Computed values

According to PBEsol, TiMoInC (titanium molybdenum indium carbide) (space group P6₃mc, hexagonal) has a mean atomic volume of 14.3 Å3/atom.
At the r²SCAN level, tellurium(IV) oxide (space group C2, monoclinic) (remark: doubtful: it relaxed to a cell whose proportions differ from the given one's by over 8%) shows a mean atomic volume of 15.7 Å3/atom. Experimentally, TeO2 (P41212) has a volume of 14.66 Å³/atom (diffraction).
According to LDA, In₂GaAlAs₄ (indium gallium aluminum arsenide) (space group P4̄m2, tetragonal) has a mean atomic volume of 24.7 Å3/atom.
According to LDA, PbCdSSe (space group P6₃mc, hexagonal) has a mean atomic volume of 30.3 Å3/atom.
At the LDA level, ScAg₂GaS₄ (scandium silver gallium sulfide) (space group I4̄, tetragonal) shows a mean atomic volume of 21.4 Å3/atom.
According to r2SCAN+D3(BJ)-ATM, ZnSiO3 (space group R3c) has a mean atomic volume of 8.3 Å3/atom. In the lab, ZnSiO3 (C2/c) shows a volume of 11.05 Å³/atom (diffraction).
According to SCAN, Ta6As5P (space group P-62m) has a mean atomic volume of 16.8 Å3/atom.
According to r2SCAN+D3(BJ), SnPt₂S₄Se₂ (space group P3m1, trigonal) (-1.5% strain applied along the [11̄00] axis) has a mean atomic volume of 20.9 Å3/atom.
At the PBEsol level, MoAl intermetallic (space group P6₃/mmc, hexagonal) shows a mean atomic volume of 15.2 Å3/atom.
At the PET-MAD-S 1.6 (machine-learned potential) level, GaAl₃N₃P (space group Cm, monoclinic) shows a mean atomic volume of 12.8 Å3/atom.
According to r²SCAN, Cd₂HgZn₃S₆ (cadmium mercury zinc sulfide) (space group P3m1, trigonal) (biaxial ε∥ = +2%, (101̄0) plane) has a mean atomic volume of 22.9 Å3/atom.
At the mBEEF level, Hf2GaC (space group R-3m) shows a mean atomic volume of 15.8 Å3/atom.
At the r2SCAN+SOC level, MgAu2Al (space group P4/mmm) shows a mean atomic volume of 16.5 Å3/atom.
At the PBEsol level, K2RbScI6 (space group R3) shows a mean atomic volume of 45.5 Å3/atom.
According to PET-OMat-S (machine-learned potential), HfTi₃Si₂C₆ (space group P3m1, trigonal) (biaxial ε∥ = +0.75%, (0001) plane) has a mean atomic volume of 12.9 Å3/atom.
According to HSE06, BaPtTe (barium platinum telluride) (space group I4₁md, tetragonal) has a mean atomic volume of 29.0 Å3/atom.